DFT results

According to vdW-DF3-opt1, ScAlN2 [P4/mmm] (at 3 GPa) has a volume of 9.9 Å³/atom.
According to DFT (LDA), ordered Mg0.8Hg0.2O [I4/m] has a calculated band gap of 0.85 eV.
According to SG4, PdSnTe2 [R-3m] has a lowest optical phonon at the zone centre (negative if imaginary) of 89.91 cm⁻¹.
At the PET-OMat-S (machine-learned potential) level, Li2YGaTe4 [I-4] (remark: without LO-TO splitting) shows a highest zone-center phonon of 290 cm-1.
At the PET-MAD-S 1.6 (machine-learned potential) level, ordered Mg0.4Cd0.2Hg0.4Te [R3m] shows a lowest optical phonon at the zone centre (negative if imaginary) of 16.76 cm⁻¹.
At the rSCAN level, RbLiSe [P4/nmm] shows a formation energy of -1.36 eV/atom.
According to DFT (r2SCAN), K3Al2GaSb3H3 [Cm] has a calculated band gap of 1.77 eV.
According to DFT (r2SCAN), V2AgCu [P4mm] has a resistivity times mean free path, ρλ (in the basal plane) of 7.022 10⁻¹⁶ Ω m² and a resistivity times mean free path, ρλ (along c) of 12.59 10⁻¹⁶ Ω m².
At the hybrid DFT (HSE06) level, YAgCuIn [F-43m] shows a density of states within about 0.2 eV of the Fermi level of 0.262 states/eV per atom and a mean Fermi velocity of 8.854 10⁵ m/s.
At the DFT (r2SCAN) level, PbZn3S2Se2 [Pm] shows a formation energy of -0.75 eV/atom.
At the hybrid DFT (HSE06) level, PtPb2 [Fm-3m] (on the lattice of PtIn2) shows a calculated band gap of 0.00 eV.
At the optB88-vdW level, AuIn2Cu2Sb [R-3m] shows a density of states within about 0.2 eV of the Fermi level of 0.316 states/eV per atom.
At the DFT (LDA) level, alpha-MgCl2 [R-3m] (strained +1.8% in shear between [1-100] and [11-20]) shows a calculated band gap of 5.25 eV. When unstrained MgCl2 (R-3m) is measured, the band gap is 9.2 eV.
At the WC level, cubic BaFeO3 [Pm-3m] (at 6 GPa) shows a volume of 11.5 Å³/atom. When BaFeO3 (R3m) at ambient pressure is measured, the volume is 13.08 Å³/atom (293 K, diffraction).
At the MGGAC level, ordered In0.5Al0.25Ga0.25S [P1] shows an electron effective mass of 0.30 m_e.
At the DFT-PBEsol level, Mg2Pb3S3Se2 [R-3m] shows a formation energy of -0.84 eV/atom.